Simulation summary

With an independent-particle absorption spectrum (r2SCAN, shifted to G0W0's gap), we obtain for InWO4 [C2/m] a computed energy of the absorption threshold above the fundamental gap of 0.36 eV, a birefringence (λ = 589 nm) of 0.625 and an optical constant n at 589 nm of 2.48. With an independent-particle absorption spectrum (r2SCAN+rVV10, shifted to HSE06's gap), we obtain for Li2BaNb4O8 [P21/m, no. 11] a computed energy of the absorption threshold above the fundamental gap of 0.17 eV, a birefringence (λ = 589 nm) of 1.509 and an optical constant n at 589 nm of 3.25. With an independent-particle absorption spectrum (r2SCAN, shifted to HSE06's gap), we obtain for Pb3LaTiNb3O14 [P1, no. 1] a computed energy of the absorption threshold above the fundamental gap of 0.22 eV, a birefringence (λ = 589 nm) of 0.132 and an optical constant n at 589 nm of 2.51. With an independent-particle absorption spectrum (r2SCAN, shifted to HSE06's gap), we obtain for Cd4ZnSe5 [R3m] a computed energy of the absorption threshold above the fundamental gap of 0.05 eV, a birefringence (λ = 589 nm) of 0.050 and an optical constant n at 589 nm of 2.70. With an independent-particle absorption spectrum (r2SCAN, shifted to HSE06's gap), we obtain for Y3Zr9Pt9Au3Sb16 [R3m, no. 160] a computed energy of the absorption threshold above the fundamental gap of 0.33 eV, a birefringence (λ = 589 nm) of 0.458 and an optical constant n at 589 nm of 4.27. Calculations on WS2 [P-62c] with an independent-particle absorption spectrum (r2SCAN, shifted to HSE06's gap) yield a computed energy of the absorption threshold above the fundamental gap of 0.91 eV, a birefringence (λ = 589 nm) of 0.984 and an optical constant n at 589 nm of 3.68. Experiment gives WS2 (P63/mmc) a size of the birefringence of 1.31 (roughly, optically negative, for light of 1,550 nm, by spectroscopic ellipsometry, on exfoliated multilayer flakes). Experiment gives WS2 (layered, uniaxial, P63/mmc) a refractive index of 2.44 (at 1550 nm, along c, spectroscopic ellipsometry). Calculations on MgP4Te [P21, no. 4] with an independent-particle absorption spectrum (r2SCAN+rVV10, shifted to HSE06's gap) yield a computed energy of the absorption threshold above the fundamental gap of 0.00 eV, a birefringence (λ = 589 nm) of 0.218 and an optical constant n at 589 nm of 3.07. Calculations on In2Al3As5 [Imm2, no. 44] (gap: own, wavelength: 1550, thickness: 500) with DFT-r2SCAN yield a computed energy of the absorption threshold above the fundamental gap of 0.14 eV, a computed Kane energy parameter of the lowest vertical band-to-band transition of 4.92 eV, an optical constant n at 1550 nm of 3.01 and a birefringence (λ = 1550 nm) of 0.020.